Computed values

Within optB86b-vdW, Ba₂ZrTiO₆ (barium zirconium titanium oxide) (space group Pmm2) (at 3 GPa) is found to have a calculated E_g of 2.35 eV. Experimentally, Ba2ZrTiO6 (alloy, Pm-3m) at ambient pressure has a band gap of 3.3 eV (diffuse reflectance).
BP (space group R-3m) was studied in RPBE+D3, where its calculated direct band gap equals 2.485 eV. Measurements on BP (F-43m) find a smallest direct gap of 4.25 eV (film, photo- and electroreflectance).
Al₂AsInSb₂ (space group P3m1) (at 6 GPa) was studied in r2SCAN meta-GGA, where its directional harmonic mean hole mass ⟨1/m_h*⟩⁻¹ equals 0.192 m₀.
BN (space group Fmm2) was studied in HSE06@PBE, where its calculated E_g equals 4.61 eV. Experiment gives BN (hexagonal (h-BN), P63/mmc) a band gap of 5.8 eV (reflection).
Li₂CuGaAs₂ (lithium copper gallium arsenide) (space group R3m) (at 10 GPa) was studied in PET-MAD-S 1.6 (machine-learned potential), where its V/N equals 14.8 A^3/atom.
A sheet of HfZrO4 was studied in WC, where its IP equals 8.05 eV.
B₂NP (space group P3m1) (+1% uniaxial strain along [0001]) was studied in GGA-PBEsol, where its V/N equals 8.8 A^3/atom.
Within PW91, ZrNbN₂ (zirconium niobium nitride) (space group P4/mmm) (remark: doubtful: it includes the strain energy of another functional's geometry) is found to have a ΔH_f of -1.40 eV atom⁻¹.
Within HSE06 hybrid DFT, α-GeTe (space group R3m) is found to have a calculated direct band gap of 0.711 eV.
CuCrO₂ (copper chromium oxide) (space group C2/m) (+1% biaxial strain in the (001) plane) was studied in HSE06 hybrid DFT, where its net magnetization equals 0.00 Bohr magnetons per atom.
RbRu₄O₈ (rubidium ruthenium oxide) (space group I4/m) (+2.4% biaxial strain in the (001) plane) was studied in PET-OMAD-S (machine-learned potential), where its V/N equals 12.4 A^3/atom.
BaAlGe (space group P-6m2) was studied in r2SCAN meta-GGA, where its DOS within ~0.2 eV of E_F equals 0.479 states/eV per atom and its Fermi-surface average of v_F equals 4.865 10⁵ m/s.
Within GGA-PBEsol, WMo₂N₃ (tungsten molybdenum nitride) (space group P-3m1) (-3% uniaxial strain along [1-100]) is found to have an average transverse strain of 0.754 %.
BaPtSn (space group P-6m2) was studied in GGA-PBEsol, where its ΔH_f equals -0.72 eV atom⁻¹.
Within rev-vdW-DF2, C₂GeSi₂Sn (space group P3m1) is found to have a V/N of 15.5 A^3/atom.
CoSi₂ (cobalt silicide) (space group P6/mmm) (at 4 GPa) was studied in GFN1-xTB (tight binding), where its V/N equals 12.9 A^3/atom. When CoSi2 (Fm-3m) at ambient pressure is measured, the volume is 12.87 Å³/atom (diffraction).
Within GGA-PBE, ScPb2TaO6 (space group Amm2) (-1% biaxial strain in the (001) plane) is found to have a maximum distance from Pb to its first-shell neighbors of 2.469 Å and a strain along the (001) plane normal of 0.779 %.
HfPtS₂Se₂ (space group P2/m) was studied in PBE+D3(BJ) (remark: without LO-TO splitting), where its ω_max(Γ) equals 320 1/cm.
Sn2GeSiO8 (space group C2) (+0.75% biaxial strain in the (100) plane) was studied in GGA-PBEsol, where its maximum distance from O to its first-shell neighbors equals 1.967 Å and its strain along the (100) plane normal equals -0.582 %.
A freestanding sheet of AgBiCl₄ (silver bismuth chloride) (+1% uniaxial strain along a shortest lattice vector) was studied in DFT-LDA, where its effective mass of electrons equals 0.52 m₀.
Within GGA-PBEsol, In3Sb (space group Pmm2) (-2.4% biaxial strain in the (100) plane) (remark: doubtful) is found to have a DOS within ~0.2 eV of E_F of 0.513 states/eV per atom, a Fermi-surface average of v_F of 7.954 10⁵ m/s and a strain-induced change in total energy of 8.892 meV/atom.
intermetallic Y₆FeCo₂Ni₁₅ (space group R3m) was studied in GGA-PBE, where its net magnetization equals 0.28 Bohr magnetons per atom.
Within MACE-MPA-0 (machine-learned potential), TiTa2NbC4 (space group P2/m) (+0.8% uniaxial strain along [010]) is found to have a V/N of 11.0 A^3/atom.
Within GGA-PBEsol, CoMgAl₄O₈ (cobalt magnesium aluminum oxide) (space group F-43m) is found to have a crystallographic density D_x of 3.994 g/cm3, a mean nearest-neighbour distance of 1.921 Å, a cell length a of 8.096 Å and a mean distance between the aluminum site and the 6 closest atoms of 1.920 Å.
Within GGA-PBE, LaLuO3 (space group P-3m1) is found to have an effective mass of electrons of 1.55 m₀.
GaAl3O6 (space group R3) (+2.4% biaxial strain in the (0001) plane) was studied in HSE06@PBE, where its calculated direct band gap equals 5.675 eV. Experiment gives GaAl3O6 (alloy, R-3c) a band gap of 7.88 eV (film, XPS energy-loss onset).
CGe₃Pb₃Sn (space group Cm) was studied in r2SCAN meta-GGA, where its V/N equals 27.3 A^3/atom.
PdN6H12O4 (space group C2/m) (+1.2% biaxial strain in the (001) plane) was studied in rev-vdW-DF2 (remark: doubtful: the gap is so narrow that the bands may be crossed or inverted), where its calculated direct band gap equals 0.068 eV.
C₃Si₅ (space group P3m1) was studied in DFT-LDA, where its DOS within ~0.2 eV of E_F equals 0.249 states/eV per atom.
Within MACE-MPA-0 (machine-learned potential), ClNiPZn (space group I-4m2) is found to have a ΔH_f of -0.25 eV atom⁻¹.
Within GGA-PBE, Ba₂ZrHfO₆ (barium zirconium hafnium oxide) (space group P4/mmm) (started as P4/mmm) is found to have a calculated E_g of 3.24 eV.
Ta₂O₅ (tantalum oxide) (space group Pmmn) (+1.5% uniaxial strain along [001], other dimensions held) was studied in GGA-PBEsol, where its strain-induced change in total energy equals 3.388 meV/atom and its uniaxial stress σ (positive in tension) equals 5.373 GPa.